Calculated properties

crystal & symmetry & system & lab value & theory & remark & result \\
\hline
SSeW & - & two-dimensional structure & - & DFT (LDA) & doubtful & ionization potential 5.32 eV \\
tausonite (strontium titanium trioxide) & - & under biaxial strain of +2% in the (001) plane & unstrained SrTiO3 (cubic perovskite, Pm-3m): smallest direct gap 3.75 eV (Γ-Γ) & DFT (r2SCAN) & - & computed minimum direct band gap 2.633 eV \\
GaS$_4$SbSn & - & two-dimensional structure & - & WC & doubtful & ionization potential 5.19 eV \\
Bi$_2$Cd$_2$Te$_5$ & No. 164 & [1$\bar{1}$00] axis strained uniaxially by -0.75% & - & rev-vdW-DF2 & - & energy difference ΔE with respect to the unstrained lattice 0.240 meV per atom; uniaxial stress (tension positive) -0.255 GPa \\
Co$_3$NiSi$_8$ & No. 166 & [1$\bar{1}$00] axis strained uniaxially by -1% & - & DFT-PBE & - & average lateral strain 0.321 % \\
aluminium antimonide & No. 166 & at p = 8 GPa & - & DFT (r2SCAN) & - & wavenumber of the lowest-lying optical phonon at the Brillouin zone centre (negative if imaginary) 80.88 cm-1 \\
AgLiCl2 & R-3m & +1% uniaxial strain along [0001], other dimensions held & - & MACE-MPA-0+D3(BJ) (machine-learned potential) & - & energy difference ΔE with respect to the unstrained lattice 0.389 meV per atom; uniaxial stress (tension positive) 0.662 GPa \\
Ge$_3$Ni$_2$Pt$_2$Si & No. 6 & - & - & DFT-PBE & doubtful: it includes the strain energy of another functional's geometry & E$_{form}$ -0.40 eV atom⁻¹ \\
Li$_2$NbO$_6$Ta & No. 146 & under biaxial strain of +1% in the (0001) plane & - & DFT-PBEsol & doubtful & m$_e$* 1.21 m₀ \\
4H-elemental silicon & - & - & Si (cubic, Fd-3m): transverse speed of sound 5.3 km/s; Si (diamond structure, Fd-3m): longitudinal speed of sound 8433 m/s; Si (diamond, Fd-3m): Poisson's ratio 0.27 (single crystal, 300 K), Knoop hardness 1150 kgf/mm², or 11.28 GPa (300 K) & DFT (LDA) & - & second-order elastic constant C$_{33}$ 212.0 GPa; second-order elastic constant C$_{44}$ 54.14 GPa; ν (Hill average) 0.228; hardness (Vickers, empirical estimate) 9.742 GPa; longitudinal acoustic velocity (polycrystalline average) 8.755 km s⁻¹; polycrystalline shear wave velocity 5.200 km s⁻¹ \\
MoSe$_6$Te$_2$W$_3$ & No. 156 & under biaxial strain of -1.5% in the (0001) plane & - & PBE+D3(BJ) & - & m$_h$* (harmonic average over directions) 1.174 m₀; energy difference ΔE with respect to the unstrained lattice 6.598 meV per atom; direction-averaged in-plane stress σ$_{ip}$ (positive for tension) -3.379 GPa \\
TeSe3 & P4/mmm & -0.8% uniaxial strain along [001] & - & DFT (r2SCAN) & - & average lateral strain 0.134 % \\
barium iron tantalate & No. 123 & - & - & revPBE & not the ground state & magnetization M 0.43 μB/atom \\
Ta2WTiSi4 & Pmm2 & - & - & MACE-MPA-0 (machine-learned potential) & - & E$_{form}$ -0.22 eV atom⁻¹ \\
LaO$_6$RbSrW & No. 216 & - & - & PET-OMat-S (machine-learned potential) & - & average volume per atom 16.2 Å3/atom \\
Fe$_3$Ge$_6$HfMn$_3$ & No. 3 & [100] axis strained uniaxially by +2% & - & PET-OMat-S (machine-learned potential) & - & energy difference ΔE with respect to the unstrained lattice 3.718 meV per atom; uniaxial stress (tension positive) 4.295 GPa \\
InGaAl2O6 & R3 & +1.6% biaxial strain in the (0001) plane, other dimensions held & - & PET-OMat-S (machine-learned potential) & - & energy difference ΔE with respect to the unstrained lattice 7.902 meV per atom; direction-averaged in-plane stress σ$_{ip}$ (positive for tension) 7.592 GPa \\
SnGeTe2 & P21/m & - & - & rev-vdW-DF2 & - & ⟨d⟩ from the Te site to its 3 NNs 3.002 Å \\
Zr3Si3N8 & R-3m & on the lattice of Zr3Ge3N8 & - & GLLB-SC & - & computed minimum direct band gap 3.192 eV \\
AsGa$_3$P$_2$ & No. 156 & at the lattice parameters of In$_3$P$_2$As & - & MACE-MPA-0 (machine-learned potential) & - & modulus of rigidity (Hill average) 27.36 GPa; Hill-averaged Young's modulus 53.59 GPa; second-order elastic constant C$_{11}$ 55.31 GPa; second-order elastic constant C$_{12}$ -0.40 GPa; second-order elastic constant C$_{13}$ -3.91 GPa; second-order elastic constant C$_{33}$ 60.29 GPa \\
MoW$_7$ & No. 115 & [110] axis strained uniaxially by +1.5% & - & DFT-PBEsol & - & D(E) averaged from about 0.2 eV below to about 0.2 eV above E$_F$ 0.341 states/eV per atom; energy difference ΔE with respect to the unstrained lattice 3.280 meV per atom; uniaxial stress (tension positive) 4.417 GPa \\
GaO$_6$Ti$_3$ & No. 146 & - & - & SevenNet-l3i5 (machine-learned potential) & - & bulk modulus K 187 GPa \\
Al$_6$Co$_2$Ni & No. 164 & - & - & DFT (LDA) & - & E$_{form}$ -0.39 eV atom⁻¹ \\
As$_2$BiO$_{10}$Sb & No. 2 & under biaxial strain of -2% in the (100) plane & - & WC & - & average volume per atom 13.9 Å3/atom \\
Se$_2$Te$_2$TiV & - & two-dimensional structure, in-plane strain: +2%, biaxial & - & DFT (LDA) & - & D(E) averaged from about 0.2 eV below to about 0.2 eV above E$_F$ 0.635 states/eV per atom; spin polarisation in the vicinity of the Fermi level 48.92 %; largest atomic spin magnetic moment 1.009 μB \\
CdZnTe2 & P3m1 & - & - & DFT-PBE & - & average volume per atom 32.9 Å3/atom \\
NiPtSi$_2$ & No. 26 & at p = 10 GPa & - & DFT-PBEsol & - & first-shell Si bond distance (max.) 2.682 Å; volumetric change -4.572 % \\
Mo$_3$NbTaTi & No. 35 & - & - & DFT-PBE & - & D(E) averaged from about 0.2 eV below to about 0.2 eV above E$_F$ 0.967 states/eV per atom \\
Bi$_4$S$_3$Te$_3$ & No. 12 & - & Bi2Te1.5S1.5 (alloy, R-3m): band gap 0.2 eV (ARPES at 10-80 K) & DFT-PBE & doubtful: the gap is so narrow that the bands may be crossed or inverted & computed band gap 0.07 eV \\
LiSr4Mg & I422 & +3% biaxial strain in the (100) plane, other dimensions held & - & DFT-PBEsol & - & computed band gap 0.00 eV \\
HgPb$_3$Se$_4$ & No. 160 & - & - & PET-OMAD-S (machine-learned potential) & without LO-TO splitting & top zone-centre optical mode 175 cm-1 \\
MoS$_4$W & No. 187 & - & - & DFT (LDA) & - & average volume per atom 17.0 Å3/atom \\